Calculated properties

* TiVSi2C4 (No. 6): AM05 formation energy from the elements 0.0 eV atom⁻¹
* In4Pd4BiSb3 (No. 215): r2SCAN mean atomic volume 23 Å^3/atom
* Al8AsN7 (No. 216): r2SCAN formation energy from the elements -1.2 eV atom⁻¹
* CaThF6 (No. 225): HSE06 theoretical Eg^dir 9.129 eV, hole effective mass (harmonic mean over directions) 1.890 m0, shear modulus (VRH average) 20.44 GPa, E_Hill 54.32 GPa, C11 137.9 GPa, C12 10.41 GPa
* Be2PN3 (No. 36): PBEsol mean atomic volume 8 Å^3/atom
* Ba2SeTe (P4/mmm): r2SCAN mean atomic volume 41 Å^3/atom
* SnSTe (P63mc): r²SCAN+rVV10 formation energy from the elements -0.3 eV atom⁻¹
* LiSr2NSe (No. 123): MS2 photon energy at which the absorption coefficient reaches 10 μm⁻¹ 2.400 eV, R at 589 nm 22.91 %, RI at 589 nm 2.808, extinction coefficient k at 589 nm 0.260, RI at 193 nm 2.008, extinction coefficient k at 193 nm 1.386
* perovskite strontium ferrate(IV): r2SCAN near-Fermi-level density of states (DOS, window half-width ≈ 0.4 eV) 0.162 states/eV per atom, spin polarization P close to the Fermi level 11.54 %, largest local spin magnetic moment μ_spin 3.309 μB; vs measured: ordered moment 2.7 μB (cubic perovskite, for Fe, spiral order, near-stoichiometric oxygen)
* Pt4NbV3 (No. 139), lattice parameters set to Co4NbV3 values: HSE06 near-Fermi-level density of states (DOS, window half-width ≈ 0.2 eV) 0.447 states/eV per atom
* NaTlBa2Br6 (No. 146): LAK electron effective mass 1.18 m0
* TiRuCoGa (No. 216), at a pressure of 8 GPa: PBEsol near-Fermi-level density of states (DOS, window half-width ≈ 0.2 eV) 0.129 states/eV per atom
* AuTeH (No. 2): rVV10 (remark: without LO-TO splitting) ω_max(Γ) 4179 cm-1
* Ba4N2HI (No. 166): PBEsol electron effective mass 0.71 m0
* MnPd2In (No. 225), (001) plane strained biaxially by +0.75%: PBEsol mean atomic volume 16 Å^3/atom
* Fr2KH3 (No. 139): r2SCAN lowest q = 0 optical phonon frequency ν_opt (minus sign if imaginary) 25.65 cm-1, relative permittivity εr (electronic contribution, averaged over directions) 3.055, long-wavelength index of refraction (isotropic average) 1.748, Δn (ne − no) -0.018
* ZrTeHBr (No. 160): MACE-MPA-0+D3(BJ) (machine-learned potential) lowest q = 0 optical phonon frequency ν_opt (minus sign if imaginary) 101.4 cm-1
* Li2MgCdBiSb (No. 25): PBEsol shear modulus (VRH average) 22.77 GPa, E_Hill 56.91 GPa, Poisson's ratio (Voigt–Reuss–Hill average) 0.250, aggregate compressional wave velocity VP 3.576 km/s, transverse acoustic velocity vT in polycrystalline form 2.065 km/s
* AuPN2 (No. 122): HSE06 theoretical Eg^dir 2.409 eV
* Gd2MnCo2 (No. 71): PBEsol+SOC net magnetization 2.2 μB per atom
* ZrAuZn4 (P6/mmm): r²SCAN+SOC near-Fermi-level density of states (DOS, window half-width ≈ 0.2 eV) 0.383 states/eV per atom
* Ba2SeH2 (No. 139): HSE06 theoretical band-gap energy 3.0 eV
* Ag3AuSe2 (No. 167): GW (G₀W₀@HSE06) theoretical Eg^dir 1.445 eV; vs measured: Ag3AuSe2 (I4132): band gap 0.9 eV (powder, diffuse reflectance)
* Pb4CdS3Se2 (No. 107), +2.25% (110) biaxial strain, out-of-plane dimension fixed: r2SCAN (remark: without LO-TO splitting) ω_max(Γ) 223 cm-1